PBEsol run on Fe4Mn3 in I4/mmm finished: volume = 10.7 Å³/atom
PET-OMat-S (machine-learned potential) run on Ru4VHf5 in P4/mmm (remark: not the ground state) finished: volume = 17.2 Å³/atom
PBEsol run on PbSn4Se5S in C2/m finished: volume = 26.6 Å³/atom
mBEEF run on inverse perovskite PbBa3O finished: volume = 33.4 Å³/atom; vs experiment: volume = 32.54 Å³/atom (diffraction)
r2SCAN run on orthorhombic perovskite lanthanum gallate finished: volume = 11.8 Å³/atom; vs experiment: volume = 11.78 Å³/atom (diffraction)
PET-OMat-S (machine-learned potential) run on MnTl2Br2Cl4 in I4/mmm finished: volume = 28.9 Å³/atom
MEAM (force field) run on L12 Ni3Pt in Pm-3m finished: volume = 12.0 Å³/atom
r²SCAN+D3(BJ) run on FeNb2S6 in Cm finished: volume = 18.2 Å³/atom
PBEsol run on Zn2SrK2SeS3 in Cm finished: volume = 25.2 Å³/atom
HSE06 run on AlTlSe2 in I4/mcm finished: volume = 26.7 Å³/atom
PET-MAD-S 1.6 (machine-learned potential) run on Fr2Tl3I5 in C2/m finished: volume = 50.5 Å³/atom
rev-vdW-DF2 run on Zr2HfS6 in P-31m finished: volume = 22.2 Å³/atom